DFT results

Crystal & Symmetry & Theory & Result & measured \\
\hline
La$_2$Ir$_4$AlSn$_3$ & P-4m2, no. 115 & r²SCAN & resistivity times mean free path along worst axis 25.5 ×10⁻¹⁶ Ω m² & - \\
Ti5Mn3 & P4/mmm & r²SCAN & elastic constant (C11) 245 GPa; elastic constant (C12) 59.5 GPa; elastic constant (C13) 71.9 GPa; elastic constant (C33) 203 GPa; elastic constant (C44) 23.6 GPa; elastic constant (C66) 20.0 GPa & - \\
Sr2Fe2(PO4)3F2 & P-1 & r2SCAN+U & gap slope with pressure 21.7 meV/GPa; theoretical gap slope with log volume -1.45 eV; theoretical least direct gap slope with log volume -1.81 eV; log moment slope with log volume 0.34; hydrostatic bulk modulus 66.5 GPa & - \\
SrMgMn(PO$_4$)$_2$ & P-1, no. 2 & r2SCAN+U & energy above hull 15 meV/atom; density 3.77 g/cm³ & - \\
YbPdF4 & I4/mcm & r²SCAN & sizes of spin moments (with spin-orbit coupling, Yb) 0.71 μB; sizes of spin moments (with spin-orbit coupling, Pd) 0.91 μB & - \\
Ca$_3$Ni$_2$Cu$_2$As$_4$ & P-3m1, no. 164 & r²SCAN & colour CIELAB (L*) 63; colour CIELAB (a*) 2; colour CIELAB (b*) -6; colour CIELAB (C*) 6 & - \\
C8H9ClO2 & Pnma & r2SCAN+rVV10 & volume 9.4 Å³/atom & - \\
K$_4$CuAuSb$_2$ & C2/m, no. 12 & r2SCAN+rVV10 & quadrupole coupling size (Cu) 41.4 MHz; highest NQR line (Cu) 20.7 MHz; field gradient Vzz (Sb) 13.0 ×10²¹ V/m²; field gradient's asymmetry (Sb) 0.24; quadrupole coupling size (Sb) 171 MHz; highest NQR line (Sb) 50.7 MHz & - \\
Sr2YAlTe5 & Cmc21 & r2SCAN+rVV10 & distance to the next valence band 0.01 eV & - \\
Rb$_3$YNb$_2$O$_8$ & P-3m1, no. 164 & r²SCAN & distance to the next valence band 0.00 eV & - \\
Sm$_2$Ru$_3$Si$_5$ & P4/mnc, no. 128 & r²SCAN & volume 16.5 Å³/atom & volume = 16.44 Å³/atom (diffraction) \\
CrMn3Ga2C2 & P3m1 & r²SCAN & mean Bader basin volume (Cr) 9.5 Å³; mean Bader basin volume (Mn) 9.9 Å³; mean Bader basin volume (Ga) 16.5 Å³; mean Bader basin volume (C) 9.6 Å³ & - \\
In$_3$SnBi$_2$ & C2/c, no. 15 & r2SCAN+rVV10 & band centre from the Fermi level (filled shells, Sn 5p) -3.07 eV; electrons per atom (filled shells, Bi 6s) 1.8; band centre from the Fermi level (filled shells, Bi 6s) -10.76 eV; electrons per atom (filled shells, Bi 6p) 3.0; band centre from the Fermi level (filled shells, Bi 6p) -2.84 eV & - \\
Ag$_3$AlSn & P2$_1$/m, no. 11 & r²SCAN & plasma frequency 6.40 eV; rms Fermi velocity 9.68 ×10⁵ m/s; resistivity times mean free path 12.2 ×10⁻¹⁶ Ω m²; lowest plasma frequency 4.92 eV; highest plasma frequency 7.11 eV; resistivity times mean free path along best axis 9.98 ×10⁻¹⁶ Ω m² & - \\
TaNbCS$_2$ & P3m1, no. 156 & r2SCAN+rVV10 & absorption of a small sphere in water (400 to 700 nm) 11 μm²/μm³; absorption of a small sphere in water (700 to 1350 nm) 12 μm²/μm³ & - \\
Au$_4$Sb & I4/m, no. 87 & r²SCAN & shear modulus 7.9 GPa; Young's modulus 23.2 GPa; Poisson ratio 0.47; density 15.9 g/cm³; hydrostatic bulk modulus 122 GPa; universal anisotropy index 0.64 & - \\
Cu$_2$ZnSiSe$_2$S$_2$ & Fmm2, no. 42 & r²SCAN & electrons per atom (filled shells, Cu 3d) 9.8; band centre from the valence band top (filled shells, Cu 3d) -1.91 eV; electrons per atom (filled shells, Zn 3d) 10; band centre from the valence band top (filled shells, Zn 3d) -7.54 eV; electrons per atom (filled shells, Si 3p) 2.2; electrons per atom (filled shells, Se 4p) 4.8 & - \\
NaWF$_5$ & C2/c, no. 15 & r2SCAN+U & electron mass (along b) 20 m_e; electron mass (along a) 24 m_e & - \\
Hf4AsP3 & R-3m & r²SCAN & nearest neighbours (Hf–P) 2.57 Å; nearest neighbours (Hf–As) 2.74 Å & - \\
FeV$_3$S$_6$ & P6$_3$22, no. 182 & r²SCAN & mean Bader basin volume (Fe) 10.3 Å³; mean Bader basin volume (V) 9.2 Å³; mean Bader basin volume (S) 20.7 Å³ & - \\
ScHf$_4$In$_5$ & P4/mmm, no. 123 & r²SCAN & sizes of spin moments (with spin-orbit coupling, Sc) 0.45 μB; net spin moment (with spin-orbit coupling) 0.54 μB per formula unit & - \\
MnSeO3 & P21/c & r2SCAN+U & mean Bader basin volume (Mn) 11.0 Å³; mean Bader basin volume (Se) 17.3 Å³; mean Bader basin volume (O) 15.5 Å³ & - \\
ZrV6Ge6 & P6/mmm & r²SCAN & unscreened plasma energy of free electrons 2.42 eV; least unscreened plasma energy over polarisations 2.18 eV; lowest plasmon 19.34 eV; sunlight absorbed by an opaque piece 46 %; daylight through a 10 nm film 25 %; width of hyperbolic range 0.00 eV & - \\
AgCoF$_5$ & C2/m, no. 12 & HSE06 & theoretical band gap 2.76 eV & - \\
FrAlF$_4$·2H$_2$O & C2/c, no. 15 & r²SCAN & distance to the next valence band 0.00 eV & - \\
CaZrCo$_4$P$_4$ & P4/mmm, no. 123 & r²SCAN & site moments (Zr) 0.04 μB; site moments (Co) 0.77 μB & - \\
Zr$_2$Zn$_3$ & P4/mbm, no. 127 & r²SCAN & interband ε2 (0.5 eV) 69; interband ε2 (0.75 eV) 41; interband ε2 (1 eV) 41; interband ε2 (1.25 eV) 37; interband ε2 (1.5 eV) 35; interband ε2 (2 eV) 26 & - \\
Y$_6$AsTe$_3$S$_2$ & C2/m, no. 12 & r2SCAN+rVV10 & reflectance (450 nm) 22 %; reflectance (550 nm) 33 %; reflectance (633 nm) 43 %; reflectance (650 nm) 45 % & - \\
ZrPdZn & Immm, no. 71 & r²SCAN & interband ε2 (0.5 eV) 59; interband ε2 (0.75 eV) 33; interband ε2 (1 eV) 28; interband ε2 (1.25 eV) 29; interband ε2 (1.5 eV) 37; interband ε2 (2 eV) 26 & - \\
Mg$_{17}$In$_{12}$ & I-43m, no. 217 & r²SCAN & states at the Fermi level 0.37 per eV per atom & - \\
Sr$_2$ZnFeO$_6$ & Fm-3m, no. 225 & r2SCAN+U & field gradient Vzz (Sr) 0.00 ×10²¹ V/m²; field gradient Vzz (Zn) 0.00 ×10²¹ V/m²; field gradient Vzz (Fe) 0.00 ×10²¹ V/m²; field gradient Vzz (O) 10.2 ×10²¹ V/m²; field gradient's asymmetry (O) 0.00; quadrupole coupling size (O) 6.33 MHz & - \\
CaLa$_2$Cu & P4mm, no. 99 & r²SCAN & interband ε2 (0.5 eV) 76; interband ε2 (0.75 eV) 49; interband ε2 (1 eV) 40; interband ε2 (1.25 eV) 34; interband ε2 (1.5 eV) 25; interband ε2 (2 eV) 17 & - \\